First-principles data

r2SCAN meta-GGA predicts that KV4C3O2 (R-3m) has a density of 5.14 g/cm³, an energy above competing phases of 133 meV/atom, a cohesive energy of 5.99 eV/atom and a states at Fermi level of 0.17 per eV per atom. PBEsol+DMFT at 600 K with a fixed double counting, paramagnetic predicts that tetragonal Be3Fe (I4/mmm, #139) (double counting: fixed, kelvin: 600) has a paramagnet's gap by DMFT of 0.0 eV, a mass enhancement by DMFT of 2.6, an electronic heat capacity coefficient γ by DMFT, per formula unit of 25.2 mJ/(mol K²), a paramagnet's largest lasting local moment along one axis by DMFT of 0.8 μB and a largest instantaneous local moment along one axis by DMFT of 1.68 μB. DFT (PBE) predicts that Na3Pt (P63/mcm) has a volume of 30.9 Å³ per atom. r2SCAN meta-GGA gives tetragonal silver bismuth disulfide (I41/amd, #141) a density of 7.04 g/cm³, an energy above competing phases of 41 meV/atom and a cohesive energy of 3.04 eV/atom. Measurements on AgBiS2 (matildite, P-3m1) find a density of 6.9 g/cm³. r2SCAN meta-GGA gives Au4Al (P4/mcc) a computed band gap of 0.00 eV. Measurements on Au4Al (cubic) find a band gap of 0 eV (metallic, no gap). r²SCANh gives orthorhombic Cu2LiPS4 (Pmn21, #31) a formation energy of -0.65 eV per atom. r2SCAN meta-GGA gives cubic Ag2LuZn (Fm-3m, #225) a volume of 18.6 Å³ per atom. vdW-DF3-opt2 predicts that rhombohedral antimony tritelluride has a magnetic moment of 0.00 μB per atom. r²SCAN+U gives Ni3TeO6 (R3) a magnetic moment of 0.00 μB per atom. DFT (PBEsol) gives Ba3Nb4O12 (P4/mmm) a density of 6.18 g/cm³ and a states at Fermi level of 0.18 per eV per atom. diffusion Monte Carlo on cohesion (with LDA's fixed nodes) gives trigonal As2Be2Mg (P-3m1, #164) a cohesive energy by diffusion Monte Carlo of 3.24 eV per atom. r2SCAN meta-GGA gives NaPSeS2 (P21) a formation energy of -0.64 eV per atom. a study of an altermagnet's splitting in HSE06 (with r²SCAN's k-mesh correction) predicts that monoclinic CuF6NiPb (P21, #4) (remark: from a coarse k-mesh) has a mean altermagnetic splitting in HSE06 of 0.025 eV. r2SCAN meta-GGA predicts that Pb3TaSe2 (P-6m2) (no spin) has a formation energy of -0.48 eV per atom. r²SCAN+U predicts that monoclinic MnO5PV (C2/c, #15) has a density of 3.95 g/cm³. r²SCAN+U predicts that tetragonal F6KMo2 (I4/mmm, #139) has a formation energy of -2.56 eV per atom. HSEsol predicts that trigonal As2CaZn2 (P-3m1, #164) has a volume of 20.4 Å³ per atom. Experimentally, it has a volume of 21.03 Å³/atom (diffraction). r²SCAN+U predicts that cubic F6KMn2 (Fm-3m, #225) has a formation energy of -2.95 eV per atom. r2SCAN meta-GGA predicts that monoclinic lithium platinate (C2/m, #12) has a formation energy of -1.50 eV per atom. HSE06 hybrid DFT predicts that monoclinic Cl3IrS (P21, #4) has a computed least direct gap of 3.24 eV. r2SCAN meta-GGA predicts that rhombohedral lithium fluorosilicate (R3, #146) has a density of 2.89 g/cm³, an energy above competing phases of 32 meV/atom and a cohesive energy of 4.81 eV/atom. As measured, Li2SiF6 (hexagonal, P321) has a density of 2.8 g/cm³. r2SCAN meta-GGA gives Rb2BaTa2O7 (I4/mmm) a computed band gap of 2.60 eV. r2SCAN meta-GGA predicts that orthorhombic Mg2S4Si (Pmn21, #31) has a magnetic moment of 0.00 μB per atom. DFT (PBE) predicts that orthorhombic bismuth trioxide (Pnma, #62) has a magnetic moment of 0.00 μB per atom.